Crystal, Space group, Case, Functional, Remark, Result, measured
GeSb3S6, "R3, #146", -, r²SCAN+rVV10, -, modulus of rigidity 9 GPa; Young's modulus 24 GPa, -
AgCd2GaS4, Pmn21, -, r²SCAN, -, modulus of rigidity 19 GPa; Young's modulus 51 GPa, -
half-Heusler HfPdSn, -, -, r²SCAN, -, D_calc 10.60 g/cm³; energy above the lowest-energy combination of other phases -172 meV per atom; E_coh 5.35 eV/atom, -
perovskite SrIrO3(100) surface, -, -, r²SCAN, -, work function Φ 5.16 eV, "SrIrO3 (orthorhombic perovskite, Pnma): work function 5.3 eV (film, XPS secondary electron cut-off)"
Cu2MgIn2S5(011) surface, "C2221, #20", -, r²SCAN, -, ionization potential (IP) 5.25 eV, -
Sc3Pd5, Cmcm, -, r²SCAN, -, net magnetization 0.00 μ_B/atom, -
Li2PdH2, I4/mmm, -, r²SCAN, -, lowest principal value of ρe-ph at 300 K from r2SCAN with any correction for spin-orbit interaction 7.35 micro-ohm cm, -
ThCu3, "P63/mmc, #194", -, "r²SCAN, for the best-conducting or the mean polarisation", above a zero of ε1 at 0.63 eV that is too damped to count, lowest plasmon energy ħω_p (highest-conductivity or averaged polarization) 13.05 eV, -
SiS2 (silicon disulfide), "P21/c, #14", -, r²SCAN+rVV10, -, bulk elastic modulus 19 GPa, -
β-cobalt aluminide, -, -, r²SCAN, -, D_calc 6.27 g/cm³; energy above the lowest-energy combination of other phases -98 meV per atom; E_coh 4.70 eV/atom; DOS at EF 0.18 per eV per atom, density 6.07 g/cm³ (pycnometric)
AcN (actinium nitride), "P63mc, #186", -, r²SCAN+rVV10, -, modulus of rigidity 17 GPa; Young's modulus 47 GPa, -
MgFeCrO4, "Imma, #74", -, "harmonic phonons in HSE06 (as a correction to r²SCAN's, with PBEsol+U's Born charges)", -, "HSE06 mean phonon frequency ⟨ω⟩ 398 cm-1; vibrational zero-point energy (ZPE) with the HSE06 hybrid functional 74.1 meV per atom; phonon ω_min over cell-doubling q (HSE06, < 0 if imaginary) 106 cm-1; maximum phonon frequency (HSE06) 699 cm-1; rms vibrational amplitude of magnesium along a single axis at 0 K with the HSE06 hybrid functional 0.0483 Å; average Mg force constant calculated with the HSE06 hybrid functional 192.7 N/m", -
GdV2O4, "I41/amd, #141", -, r²SCAN, the magnetic order is undecided, largest atomic magnetic moment 6.82 μB; saturation magnetization 0.00 T; magnitude of the spin polarisation P at the Fermi energy 0.00 %; energy of the lowest non-ferromagnetic order relative to the ferromagnetic state -63 meV per magnetic atom, -
Nb5B6, Cmmm, -, isotropic Eliashberg theory in r²SCAN, -, superconducting Tc within the isotropic approximation to Eliashberg theory 0.1 K, -
Rb4P2Se9, "C2/c, #15", -, r²SCAN+rVV10, -, net magnetization 0.00 μ_B/atom, -
ordered Zr0.75Ti0.25O2, "I-42m, #121", -, HSE06, -, calculated min. direct gap 5.20 eV, -
eta-Mo6Fe6C, -, -, r²SCAN, -, modulus of rigidity 117 GPa; Young's modulus 299 GPa, -
tetradymite Bi2Te2S, -, -, r²SCAN+rVV10, -, lowest optical phonon frequency ω_opt(Γ) 36 cm-1; highest Γ-point phonon frequency including LO–TO splitting 228 cm-1; out-of-plane static relative permittivity εr 16.41, -
Fe13Ti7O30, P1, -, r²SCAN+U, -, bulk elastic modulus 191 GPa, -
chalcopyrite zinc germanium phosphide, -, -, "at 0 K, r²SCAN+rVV10", -, maximum rij^S 2.90 pm/V; maximum n³r (clamped) 98.9 pm/V; clamped n³r/ε in the optimal direction (ε parallel to the applied field) 8.19 pm/V, -
Cu2CdGeTeS3(001) surface, "Cm, #8", -, r²SCAN+rVV10, may be polar, surface formation energy 0.95 J m⁻², -
Ruddlesden-Popper barium orthostannate, -, -, an optimally tuned hybrid with spin-orbit coupling, -, calculated electronic band gap 5.02 eV, -
Y2Au2In, P4/mbm, -, r²SCAN, -, transport spin polarization (negative if minority spins dominate) 0.00 %; smallest principal plasma frequency 3.01 eV; maximum plasma frequency over all directions 5.43 eV; ρ × λ 16.1 10⁻¹⁶ Ω m²; resistivity–mean free path product along the most favorable axis 9.2 10⁻¹⁶ Ω m²; highest ρλ among the transport axes 25.5 10⁻¹⁶ Ω m², -
Na2HgSiTe4, "I-4, #82", -, r²SCAN, -, ion-clamped dielectric constant (r²SCAN) 6.25, -
chalcopyrite zinc tin phosphide, "I-42d, #122", "temperature: 300, mass of: P, mass: 12.0", "Boltzmann equation in the hybrid HSE06, with P's mass set to 12", -, "wave-like tunneling fraction of κL at 300 K from the HSE06 Boltzmann transport equation with one element's atomic mass altered 0.60 %; HSE06-BTE ratio of four-phonon to total scattering for heat-conducting modes at T = 300 K, with the mass of one atomic species altered 10.1 %; κL-weighted median phonon MFP at 300 K (HSE06 BTE, one element's atomic mass modified) 604.1 nm; lattice thermal conductivity along the a axis at 300 K from the Boltzmann transport equation using HSE06, with the mass of one element altered 42.29 W/m-K; b-axis lattice thermal conductivity κ_lat at 300 K with mass substitution on one element (HSE06, phonon BTE) 42.29 W/m-K; c-axis lattice thermal conductivity κl at T = 300 K from Boltzmann transport with the HSE06 hybrid functional and a modified mass for one element 46.12 W/m-K", -
SrSn3Se4, "Cmmm, #65", -, HSE06, -, calculated min. direct gap 0.13 eV, -
ScNi6Ge6, "P6/mmm, #191", -, r²SCAN, -, ω_max(Γ) without LO-TO splitting 341 cm-1; wavenumber of the softest optical phonon 16 cm-1; ν(Sc) for oscillation in unison with its own images 217 cm-1, -
CaLuMn4Si4, "P4/mmm, #123", -, r²SCAN, -, ΔEf -0.53 eV/atom, -
SiTeS, Ima2, (011) surface, r²SCAN+rVV10, -, surface formation energy 0.12 J m⁻², -
Sr2Ta2O7, Cmcm, -, HSE06, -, calculated min. direct gap 4.46 eV, band gap 4.5 eV
Sr2CuGeSi2, "Pmm2, #25", -, r²SCAN+rVV10, -, ΔEf -0.54 eV/atom, -
Cd4ZnO5, Cmc21, temperature: 600, Boltzmann equation in r²SCAN, -, r2SCAN BTE mode-averaged phonon linewidth normalized by frequency at 600 K 4.17 %, -